First-principles data

[PBE] MnCdTe2 in I-42d: calculated minimum direct energy gap = 1.401 eV [experiment: MnCdTe2 (alloy, F-43m): band gap 2.2 eV (293 K, optical absorption edge)]